DFT results

Q: What does r²SCAN give for Ca6Au2Si9 (space group No. 42)?
A: The cell volume per atom is 22.0 A^3/atom.

Task: estimate the r²SCAN result for ordered CuBSe0.5S1.5 (space group No. 5).
Answer: cell volume per atom 14.7 A^3/atom

Q: What does r²SCAN+rVV10 give for RbKCuVSe4 (space group No. 22)?
A: The cell volume per atom is 27.7 A^3/atom.

Task: estimate the r²SCAN+rVV10 result for KZr5N5 (space group No. 129).
Answer: cell volume per atom 17.7 A^3/atom

Q: What does r²SCAN give for Fe3Co4Ga (space group Im-3m)?
A: The cell volume per atom is 11.5 A^3/atom.

Task: estimate the GGA-PBEsol result for Sc7In2N7 (space group No. 139).
Answer: cell volume per atom 13.1 A^3/atom

Q: What does HSEsol give for Mg3Hg4Cd8SnS16 (space group No. 115)?
A: The cell volume per atom is 24.7 A^3/atom.

Task: estimate the r²SCAN result for NaNi5Ge3 (space group No. 123).
Answer: cell volume per atom 13.5 A^3/atom

Q: What does r²SCAN give for cubic double perovskite Ba2YNbO6?
A: The cell volume per atom is 15.1 A^3/atom.
In the lab, Ba2YNbO6 (Fm-3m) shows a volume of 14.99 Å³/atom (diffraction).

Task: estimate the r²SCAN result for Cu8Si (space group I4/mmm).
Answer: cell volume per atom 11.5 A^3/atom

Task: estimate the r²SCAN result for MnN (space group No. 194).
Answer: cell volume per atom 9.3 A^3/atom

Q: What does r²SCAN+rVV10 give for ordered Sn0.5Ge0.5F2 (space group No. 19)?
A: The cell volume per atom is 16.6 A^3/atom.

Task: estimate the r²SCAN result for Hf2Zr7InC8Sb (space group No. 187).
Answer: cell volume per atom 15.0 A^3/atom

Q: What does r²SCAN give for Y3Hf4N8 (space group No. 166)?
A: The cell volume per atom is 13.0 A^3/atom.

Task: estimate the r²SCAN+rVV10 result for Rb2CdO2 (space group Pbcn).
Answer: cell volume per atom 20.7 A^3/atom

Task: estimate the r²SCAN+rVV10 result for CdInBr3 (space group No. 62).
Answer: cell volume per atom 30.0 A^3/atom

Q: What does r²SCAN give for Th2MoTc2CoSi4 (space group No. 72)?
A: The cell volume per atom is 17.4 A^3/atom.

Q: What does PBE0 give for Ca16Hf15TeO48 (space group No. 1)?
A: The cell volume per atom is 12.8 A^3/atom.

Task: estimate the r²SCAN+rVV10 result for RbSbO3 (space group No. 148).
Answer: cell volume per atom 16.3 A^3/atom

Q: What does r²SCAN+U give for Ni5O6 (space group C2/m)?
A: The cell volume per atom is 9.6 A^3/atom.

Q: What does r²SCAN give for NiPtGe (space group No. 129)?
A: The cell volume per atom is 13.6 A^3/atom.

Q: What does r²SCAN give for MgCo8Al7 (space group No. 221)?
A: The cell volume per atom is 11.4 A^3/atom.

Task: estimate the r²SCAN+D4 result for Ra5Hg3Sb (space group No. 14).
Answer: cell volume per atom 44.0 A^3/atom

Task: estimate the r²SCAN+rVV10 result for NaBa2La4Zn14Al6 (space group No. 139).
Answer: cell volume per atom 22.1 A^3/atom